Computed values

Task: estimate the GGA-PBEsol result for BiAsPI (#156) (at 0.5 GPa).
Answer: atomic volume 26 Å³/atom

Task: estimate the PBEsol+D3(BJ) result for a freestanding sheet of CaSn3O4 (+3% biaxial strain in its plane) (remark: doubtful).
Answer: E_vac − E_VBM 4.8 eV

Task: estimate the GFN1-xTB (tight binding) result for SnSi2N4 (#74).
Answer: lowest zone-centre optic mode frequency (negative when imaginary) 140.7 cm⁻¹

In the lab, SrTiO3 (cubic perovskite, Pm-3m) shows a highest zone-centre phonon of 546 cm⁻¹ (earlier experimental reports).
Task: estimate the GGA-PBEsol result for SrTiO3 (#99) (remark: without LO-TO splitting).
Answer: highest Γ-point phonon frequency 545 cm⁻¹

In the lab, PbF2 (Fm-3m) shows a shear modulus of 22.43 GPa (fluorite, 298 K, Hill average of single-crystal elastic constants, resonance), a Young's modulus of 60.6 GPa (β), a C11 of 88.8 GPa (cubic, single crystal, 300 K), a C12 of 47.2 GPa (cubic, single crystal, 300 K) and a C44 of 24.54 GPa (fluorite, single crystal).
Task: estimate the LDA result for cubic PbF2.
Answer: G_VRH 25.33 GPa, E_Hill 69.34 GPa, elastic stiffness constant C11 123.7 GPa, elastic stiffness constant C12 70.02 GPa and elastic stiffness constant C44 24.39 GPa

Q: What does LDA give for MnFeCo3Pd3 (#47) (+1.5% shear strain between [100] and [001])?
A: The total magnetic moment per atom is 1.3 μB per atom.

Task: estimate the GFN1-xTB (tight binding) result for WSSe (#187).
Answer: atomic volume 18 Å³/atom

Q: What does GGA-PBEsol give for pyrochlore Y2Hf2O7 (remark: without LO-TO splitting)?
A: The highest Γ-point phonon frequency is 797 cm⁻¹.

Task: estimate the MACE-MPA-0 (machine-learned potential) result for BaSrPbSnO6 (#156) (remark: without LO-TO splitting).
Answer: highest Γ-point phonon frequency 565 cm⁻¹

Q: What does r²SCAN give for ordered Hf0.6Zr0.4N (#12) (-2% uniaxial strain along [100])?
A: The DOS near EF (about ±0.2 eV) is 0.308 states/eV per atom, the strain energy Es is 4.946 meV/atom and the uniaxial normal stress (compression negative) is -6.945 GPa.

Q: What does PET-OMat-S (machine-learned potential) give for Hf2ZrTi2N5 (#8) (remark: without LO-TO splitting)?
A: The highest Γ-point phonon frequency is 574 cm⁻¹.

Task: estimate the GGA-PBE result for Fe3Co4Ni2Ge3 (#164).
Answer: total magnetic moment per atom 1.2 μB per atom

Measurements on unstrained Ag (P63/mmc) find a volume of 17.81 Å³/atom (diffraction).
Task: estimate the SCC-DFTB (tight binding) result for hcp Ag (#194) (+0.5% uniaxial strain along [0001]).
Answer: atomic volume 19 Å³/atom

Task: estimate the GGA-PBE result for Ga2AlP3 (I-4m2) (on the lattice of Ga2AlAs3).
Answer: B0 42 GPa

Q: What does GGA-PBE give for RbAuC2N2 (#148) (+0.8% biaxial strain in the (0001) plane)?
A: The strain perpendicular to the (0001) plane is -0.571 %.

Task: estimate the GW (G₀W₀@LDA) result for Sc2AlN3 (#164).
Answer: calculated minimum direct band gap 2.999 eV

Q: What does GGA-PBEsol give for cristobalite-type BAsO4 (I-4) (+1.5% biaxial strain in the (110) plane)?
A: The strain energy Es is 1.643 meV/atom and the ⟨σ∥⟩ (tension positive) is 1.817 GPa.

Q: What does GGA-PBE give for a freestanding sheet of WTe2?
A: The calculated energy band gap is 1.0 eV.

Q: What does GGA-PBEsol give for ordered Hf0.5Zr0.5O2 (#11) (-1% biaxial strain in the (001) plane) (remark: doubtful)?
A: The direction-averaged hole mass mh (harmonic mean) is 1.874 mₑ.

In experiments on unstrained MnO (manganosite, Fm-3m), the density is 5.4 g/cm³.
Q: What does LDA give for MnO (#119) (-0.75% biaxial strain in the (001) plane)?
A: The lattice parameter a is 3.246 angstrom, the cell length c is 4.277 angstrom, the mass density is 5.229 g/cm3, the average nearest-neighbor distance is 1.943 angstrom, the d_min(O–first shell) is 1.943 angstrom and the distance from O to its farthest first-shell neighbor is 1.943 angstrom.

Task: estimate the GGA-PBE result for ordered AlAs0.5Sb0.5 (#115).
Answer: electron band mass 0.13 mₑ

Task: estimate the GGA-PBE result for a freestanding sheet of HfTiSe2Te2 (+2.4% uniaxial strain in its plane, at right angles to a shortest lattice vector, other dimensions held).
Answer: electron work function 5.0 eV

Experimentally, LiF (Fm-3m) has a band gap of 14.2 eV (single crystal, direct).
Task: estimate the GW (G₀W₀@PBE) result for LiF (Fm-3m).
Answer: calculated minimum direct band gap 13.55 eV

Q: What does GGA-PBEsol give for Sc5YN6 (P2/m)?
A: The mass density is 4.715 g/cm3, the average nearest-neighbor distance is 2.237 angstrom, the lattice parameter a is 5.559 angstrom, the lattice constant b is 3.208 angstrom, the cell length c is 7.856 angstrom and the lattice angle β of the conventional cell is 90.02 °.